Formula & Space group & System & Method & Remark & Result & experiment \\
\hline
Rh-Ga compound RhGa & P2$_{1}$3 & -2% (001) biaxial strain & optPBE-vdW & - & average volume per atom 14 Å3/atom & unstrained RhGa (Pm-3m): volume = 13.55 Å³/atom (diffraction) \\
gamma-TeO2 & P212121 & +6.75% shear strain between [010] and [100] & DFT-LDA & - & effective mass of electrons 0.70 m_e & - \\
Sr$_{2}$Ba$_{2}$Mg$_{2}$P$_{2}$BiSb & Cm & - & PET-MAD-S 1.6 (machine-learned potential) & without LO-TO splitting & highest Γ-point phonon frequency 270 cm-1 & - \\
CsRbPb$_{2}$Br$_{6}$ (cesium rubidium lead bromide) & P4/mmm & shear strain of +1.2% between the [110] and [001] directions & DFT (r2SCAN) & - & computed electronic band gap 2.0 eV & - \\